Highest zone-center phonon (calculated without LO-TO splitting): calculated and measured

### CaSe (Fm-3m)
| source | value | notes |
|---|---|---|
| LDA | 191.6 cm⁻¹ | calculated |
| measured | 168 cm⁻¹ | single crystal, infrared reflection |

### monoclinic FeNbO4 (P2/c)
| source | value | notes |
|---|---|---|
| r²SCAN+U | 807 cm⁻¹ | calculated |
| measured | 818 cm⁻¹ | monoclinic, ordered wolframite type, powder, Raman |

### chalcopyrite CuAlS2
| source | value | notes |
|---|---|---|
| PBE | 422.4 cm⁻¹ | calculated |
| r2SCAN | 442 cm⁻¹ | calculated |
| PBEsol | 436.2 cm⁻¹ | calculated |
| measured | 446 cm⁻¹ | single crystal, 300 K, Raman scattering |

### heazlewoodite (Ni3S2)
| source | value | notes |
|---|---|---|
| r2SCAN | 357 cm⁻¹ | calculated |
| PBE | 342 cm⁻¹ | calculated |
| HSE06 | 351.3 cm⁻¹ | calculated |
| measured | 351 cm⁻¹ | Raman |

### otavite (CdCO3) (R-3c)
| source | value | notes |
|---|---|---|
| LDA | 1420 cm⁻¹ | calculated |
| PBE | 1354 cm⁻¹ | calculated |
| r2SCAN | 1404 cm⁻¹ | calculated |
| measured | 1393 cm⁻¹ | powder, Raman at ambient conditions |

### ZrSnS3 (Pnma)
| source | value | notes |
|---|---|---|
| PBEsol | 331 cm⁻¹ | calculated |
| LDA | 336 cm⁻¹ | calculated |
| HSE06 | 340 cm⁻¹ | calculated |
| measured | 331.5 cm⁻¹ | single crystal, 5 K, Raman |

### C2H6O6 (P21/c)
| source | value | notes |
|---|---|---|
| PET-MAD-S 1.6+D3(BJ) (machine-learned potential) | 3158 cm⁻¹ | calculated |
| r²SCAN+D3(BJ) | 3190 cm⁻¹ | calculated |
| rVV10 | 3006 cm⁻¹ | calculated |
| measured | 3498 cm⁻¹ | 295 K, polarized infrared reflectance |

### alpha-Si3N4 (P31c)
| source | value | notes |
|---|---|---|
| PBEsol | 1013 cm⁻¹ | calculated |
| r2SCAN | 1037 cm⁻¹ | calculated |
| PBE | 997.8 cm⁻¹ | calculated |
| measured | 1034 cm⁻¹ | powder, Raman spectroscopy at room temperature |

### rutile GeO2 (P42/mnm)
| source | value | notes |
|---|---|---|
| HSE06 | 866.3 cm⁻¹ | calculated |
| LDA | 841.3 cm⁻¹ | calculated |
| PBE | 786 cm⁻¹ | calculated |
| measured | 873 cm⁻¹ | rutile-type, 300 K, micro-Raman spectroscopy |
| measured | 870 cm⁻¹ | rutile, single crystal, nonpolarized backscattering Raman |

### LiIO3 (P63)
| source | value | notes |
|---|---|---|
| PBE | 767.7 cm⁻¹ | calculated |
| PBEsol | 777.3 cm⁻¹ | calculated |
| r2SCAN | 815.7 cm⁻¹ | calculated |
| measured | 848 cm⁻¹ | single crystal, E1 polar mode, Raman |

### La2MgTiO6 (P21/c)
| source | value | notes |
|---|---|---|
| HSE06 | 721 cm⁻¹ | calculated |
| r2SCAN | 711 cm⁻¹ | calculated |
| r²SCAN+U | 710 cm⁻¹ | calculated |
| measured | 722.2 cm⁻¹ | powder, Raman |

### BZT (Ba3ZnTa2O9)
| source | value | notes |
|---|---|---|
| r²SCANh | 826 cm⁻¹ | calculated |
| r2SCAN | 811 cm⁻¹ | calculated |
| measured | 806 cm⁻¹ | polycrystal, Raman |

### A15 Nb3Sb
| source | value | notes |
|---|---|---|
| PBE | 232 cm⁻¹ | calculated |
| r2SCAN | 241 cm⁻¹ | calculated |
| LDA | 248.7 cm⁻¹ | calculated |
| measured | 264.6 cm⁻¹ | single crystal, 33 K, Raman scattering |
| measured | 257 cm⁻¹ | single crystal, 283 K, Raman scattering |

### Na2B2O4(OH)4·6H2O (P-1)
| source | value | notes |
|---|---|---|
| r²SCAN+rVV10 | 3722 cm⁻¹ | calculated |
| measured | 3590 cm⁻¹ | powder, Raman and infrared spectroscopy |

### ferroelectric CsH2PO4
| source | value | notes |
|---|---|---|
| PBEsol | 2385 cm⁻¹ | calculated |
| PBE | 2737 cm⁻¹ | calculated |
| r2SCAN | 2949 cm⁻¹ | calculated |
| measured | 2680 cm⁻¹ | 80 K, Raman |

### tetragonal KN3 (I4/mcm)
| source | value | notes |
|---|---|---|
| r2SCAN | 2108 cm⁻¹ | calculated |
| SG4 | 2180 cm⁻¹ | calculated |
| PBEsol | 2099 cm⁻¹ | calculated |
| measured | 2030 cm⁻¹ | powder, IR spectroscopy |
| measured | 2002 cm⁻¹ | infrared |